Calculated properties

Crystal, Space group, System, Functional, Remark, Result, observed
AlInN2, P3m1, -, DFT (r2SCAN), -, harmonic mean of the directional hole effective masses 0.493 m_0; isotropic shear modulus μ (Hill approximation) 81.83 GPa; isotropic Young's modulus in the Voigt–Reuss–Hill (VRH) scheme 211.3 GPa; elastic stiffness constant C11 278.2 GPa; elastic stiffness constant C12 111.5 GPa, -
Cr3S4, R-3, at 4 GPa, DFT-PBEsol, -, V/N 14.8 Å³ per atom, Cr3S4 (C2/m) at ambient pressure: volume 15.71 Å³/atom (diffraction)
NbW2MoS8, P3m1, uniaxial [1-100] strain of -2.4%, r2SCAN+rVV10, -, V/N 18.2 Å³ per atom, -
SrAg2AuGa4, I4/mmm, -, DFT (r2SCAN), -, V/N 20.9 Å³ per atom, -
Ta3NbO10, Cm, -0.8% biaxial strain in the (001) plane, GW (G₀W₀@r2SCAN), -, computed Eg^dir 3.503 eV, -
B2 MnPd, -, "biaxial ε∥ = -3%, (111) plane", WC, not the ground state, electronic density of states near the Fermi level (within about 0.2 eV) 0.609 states/eV per atom; spin polarisation of the electronic states near the Fermi level -56.16 %; maximum atom-resolved spin moment 3.727 μB; energy relative to the unstrained structure 27.57 meV atom⁻¹; average in-plane stress (tensile positive) -10.23 GPa, "unstrained MnPd (CuAuI type, P4/mmm): ordered moment 4.4 μB (for Mn, 298 K, neutron diffraction)"
MgHfSi2O7, C2, -, hybrid DFT (HSE06), -, computed Eg^dir 6.757 eV; median energy of optical transitions 13.31 eV, -
FeNi2Ga, P4/mmm, at a pressure of 2.5 GPa, rVV10, -, electronic density of states near the Fermi level (within about 0.2 eV) 0.899 states/eV per atom; average electron speed at the Fermi level 1.951 10⁵ m/s; spin polarisation of the electronic states near the Fermi level -76.06 %; maximum atom-resolved spin moment 2.434 μB; MCA energy (positive for easy-axis anisotropy) 0.063 meV atom⁻¹; magneto-crystalline anisotropy energy (MAE) per volume (positive values favour an easy axis) 0.858 MJ/m³, -